At the r2SCAN+D3(BJ) level, a P substitutional on S (site 2 of 3) in In$_2$S$_3$ (space group Pbam, no. 55) (1 of 24 replaced) shows a calculated maximum gap around the Fermi energy of 0.739 eV and a calculated E$_{LUMO}$ − E$_{HOMO}$ of 0.739 eV. When undoped In2S3 (β, I41/amd) is measured, the band gap is 2.0 eV.

According to rVV10, the neutral Se vacancy (site 5 of 8) in S$_2$Se$_8$Sn$_4$Zr (space group P3m1, no. 156) (periodic cell with 45 atoms) has a calculated maximum gap around the Fermi energy of 0.259 eV and a calculated E$_{LUMO}$ − E$_{HOMO}$ of 0.259 eV.

At the HSE06+D3(BJ) level, a Nb substitutional on Hf (site 1 of 2) in Hf$_2$S$_5$Se$_3$Ti$_2$ (space group P3m1, no. 156) (1 of 8 replaced) (remark: doubtful: a missing or small moment may come from starting with too little spin, or none) shows a calculated maximum gap around the Fermi energy of 0.202 eV and a calculated E$_{LUMO}$ − E$_{HOMO}$ of 0.000 eV.

According to r2SCAN-L, ilmenite-type CuO$_3$V (space group R$\bar{3}$, no. 148) has a calculated maximum gap around the Fermi energy of 0.667 eV and a calculated E$_{LUMO}$ − E$_{HOMO}$ of 0.667 eV.

At the HSE06 hybrid DFT level, a Pb substitutional on Sc in delafossite CuO$_2$Sc (space group R$\bar{3}$m, no. 166) (1 of 13 replaced) shows a calculated maximum gap around the Fermi energy of 2.664 eV, a total spin magnetic moment of the cell of 1 μ_B and a maximum atom-resolved spin moment of 0.243 μ_B. Experimentally, undoped CuO2Sc (3-layer polytype, R-3m) has an optical gap of 3.88 eV (powder, UV-vis absorption spectra).

At the HSE06 hybrid DFT level, ordered AlP$_{0.75}$As$_{0.25}$ (space group P$\bar{4}$m2, no. 115) shows a calculated maximum gap around the Fermi energy of 2.062 eV and a calculated E$_{LUMO}$ − E$_{HOMO}$ of 2.062 eV.

According to HSE06 hybrid DFT, a neutral vanadium-on-Ni antisite in F$_7$Na$_2$NiV (space group Imma, no. 74) (periodic cell with 44 atoms) (remark: not the ground state) has a calculated maximum gap around the Fermi energy of 2.103 eV, a calculated E$_{LUMO}$ − E$_{HOMO}$ of 1.374 eV and a maximum atom-resolved spin moment of 2.372 μ_B.

At the HSE06 hybrid DFT level, a Pd substitutional on Si (site 6 of 8) in 24R-CSi (dopant: Pd, 3.12%) (remark: doubtful) shows a calculated maximum gap around the Fermi energy of 0.599 eV. When undoped CSi (24R, R3m) is measured, the band gap is 2.73 eV (8 K, exciton energy gap).

At the r2SCAN+rVV10 level, a Co substitutional on Ga in a sheet of GaInSTe (1 of 9 replaced) (remark: doubtful: the moment doesn't fit the electron count, so bands are partly filled on this k-mesh) shows a calculated maximum gap around the Fermi energy of 0.429 eV and a calculated E$_{LUMO}$ − E$_{HOMO}$ of 0.000 eV.

At the HSE06 hybrid DFT level, a neutral Se-on-Sb antisite in Sb$_2$Se$_5$Sn$_2$ (space group P$\bar{3}$m1, no. 164) (periodic cell with 36 atoms) shows a calculated maximum gap around the Fermi energy of 0.430 eV and a calculated E$_{LUMO}$ − E$_{HOMO}$ of 0.000 eV.

According to GGA-PBEsol, the neutral P vacancy (site 4 of 5) in AsGa$_3$In$_3$P$_5$ (space group P3m1, no. 156) (periodic cell with 36 atoms) (remark: doubtful: the moment doesn't fit the electron count, so bands are partly filled on this k-mesh) has a calculated maximum gap around the Fermi energy of 0.256 eV and a calculated E$_{LUMO}$ − E$_{HOMO}$ of 0.000 eV.

According to mTASK, Fe substituting for Mo (10-fold site) in WMoS2Te2 (space group Pmm2) (1 in 4) has a calculated maximum gap around the Fermi energy of 0.616 eV and a calculated E$_{LUMO}$ − E$_{HOMO}$ of 0.616 eV.

At the GW (G0W0 from PBEsol) level, a S substitutional on Se in CsCuSe$_2$Zn (space group Cmme, no. 67) (dopant: S, 12.5%) (remark: doubtful: the step to a band edge, which was taken from another method's bands, may not hold here) shows a calculated maximum gap around the Fermi energy of 3.002 eV and a calculated E$_{LUMO}$ − E$_{HOMO}$ of 3.002 eV.

According to r2SCAN+D3(BJ)-ATM+SOC, a Cs substitutional on Ba in BaHIO (space group Pnma, no. 62) (dopant: Cs, 12.5%) has a calculated maximum gap around the Fermi energy of 4.542 eV and a calculated E$_{LUMO}$ − E$_{HOMO}$ of 0.000 eV.

According to GGA-PBEsol, the neutral Nb vacancy (site 1 of 2) in K$_3$Nb$_2$O$_9$Ta (space group Pm, no. 6) (periodic cell with 30 atoms) (remark: doubtful: the moment doesn't fit the electron count, so bands are partly filled on this k-mesh) has a calculated maximum gap around the Fermi energy of 1.353 eV and a calculated E$_{LUMO}$ − E$_{HOMO}$ of 0.000 eV.

At the GGA-PBEsol level, rhombohedral BiAlO3 (space group R3c) shows a calculated maximum gap around the Fermi energy of 2.791 eV and a calculated E$_{LUMO}$ − E$_{HOMO}$ of 2.791 eV.

At the HSE06 hybrid DFT level, In substituting for Hg in Mg2Cd3HgTe6 (space group P3m1) (1 in 4) (remark: doubtful) shows a calculated maximum gap around the Fermi energy of 1.072 eV, a total spin magnetic moment of the cell of 0.000 μ_B and a maximum atom-resolved spin moment of 0.000 μ_B.

According to HSE06 hybrid DFT, a neutral Al-on-In antisite in InAl3P4 (space group Pc) (32-atom cell) has a calculated maximum gap around the Fermi energy of 2.532 eV and a calculated E$_{LUMO}$ − E$_{HOMO}$ of 2.532 eV.

At the HSE06 hybrid DFT level, a Co substitutional on Cr in CrH$_5$Rb$_2$ (space group P4/mmm, no. 123) (1 of 4 replaced) (remark: not the ground state) shows a calculated maximum gap around the Fermi energy of 3.115 eV, a calculated E$_{LUMO}$ − E$_{HOMO}$ of 3.115 eV, a total spin magnetic moment of the cell of 9 μ_B and a maximum atom-resolved spin moment of 2.427 μ_B.

According to GGA-PBEsol, a neutral Pb-on-Zr antisite in O$_3$PbZr (space group Imma, no. 74) (periodic cell with 30 atoms) has a calculated maximum gap around the Fermi energy of 1.997 eV and a calculated E$_{LUMO}$ − E$_{HOMO}$ of 1.997 eV.

At the MS0 level, Ca substituting for Ti in 1T-TiS2 (space group P-3m1) (1 in 9) shows a calculated maximum gap around the Fermi energy of 0.523 eV and a calculated E$_{LUMO}$ − E$_{HOMO}$ of 0.000 eV. Measurements on undoped TiS2 (1T, P-3m1) find a band gap of 0.17 eV.

At the r2SCAN meta-GGA level, Al$_4$GaIn$_3$Sb$_8$ (space group Pm, no. 6) shows a calculated maximum gap around the Fermi energy of 0.635 eV and a calculated E$_{LUMO}$ − E$_{HOMO}$ of 0.635 eV.

At the r2SCAN+D4 level, AlGaInN$_3$ (space group Cc, no. 9) shows a calculated maximum gap around the Fermi energy of 2.170 eV and a calculated E$_{LUMO}$ − E$_{HOMO}$ of 2.170 eV.

At the HSE06 hybrid DFT level, MgMnC2O6 (space group R-3) shows a calculated maximum gap around the Fermi energy of 5.450 eV, a calculated E$_{LUMO}$ − E$_{HOMO}$ of 5.450 eV and a maximum atom-resolved spin moment of 4.495 μ_B.

According to DFT-LDA, Au substituting for Zr in orthorhombic CaZrO3 (space group Pnma) (1 in 8) has a calculated maximum gap around the Fermi energy of 1.535 eV and a calculated E$_{LUMO}$ − E$_{HOMO}$ of 0.000 eV.

At the HSE06 hybrid DFT level, a Nb substitutional on Ca in CaGe$_2$O$_5$ (space group P$\bar{1}$, no. 2) (dopant: Nb, 25%) (remark: doubtful: the cell isn't fully relaxed) shows a calculated maximum gap around the Fermi energy of 2.425 eV, a calculated E$_{LUMO}$ − E$_{HOMO}$ of 0.000 eV, a total spin magnetic moment of the cell of 2.25 μ_B and a maximum atom-resolved spin moment of 1.177 μ_B.

At the r2SCAN meta-GGA level, As$_4$Ga$_6$PSb (space group Pmm2, no. 25) shows a calculated maximum gap around the Fermi energy of 0.765 eV and a calculated E$_{LUMO}$ − E$_{HOMO}$ of 0.765 eV.

According to DFT-LDA, Sc substituting for Ba in BaSrHfZrO6 (space group P21) (1 in 4) has a calculated maximum gap around the Fermi energy of 3.531 eV and a calculated E$_{LUMO}$ − E$_{HOMO}$ of 0.000 eV.

At the HSE06 hybrid DFT level, a Te substitutional on Se (site 1 of 2) in ordered BaS$_{0.25}$Se$_{0.75}$ (space group Pmmm, no. 47) (dopant: Te, 16.7%) shows a calculated maximum gap around the Fermi energy of 2.699 eV and a calculated E$_{LUMO}$ − E$_{HOMO}$ of 2.699 eV.

According to HSE06 hybrid DFT, Ga6PAs2Sb3 (space group Cm) has a calculated maximum gap around the Fermi energy of 0.667 eV and a calculated E$_{LUMO}$ − E$_{HOMO}$ of 0.667 eV.

At the GGA-PBEsol level, a Si substitutional on P (site 2 of 3) in Al$_7$AsP$_3$Sb$_3$ (space group R3m, no. 160) (1 of 9 replaced) (remark: doubtful: it relaxed to a cell whose proportions differ from the given one's by over 8%) shows a calculated maximum gap around the Fermi energy of 0.377 eV and a calculated E$_{LUMO}$ − E$_{HOMO}$ of 0.000 eV.

According to GGA-PBEsol, the neutral H vacancy in kieserite-type H$_2$NiO$_5$Se (periodic cell with 36 atoms) has a calculated maximum gap around the Fermi energy of 0.434 eV and a calculated E$_{LUMO}$ − E$_{HOMO}$ of 0.185 eV.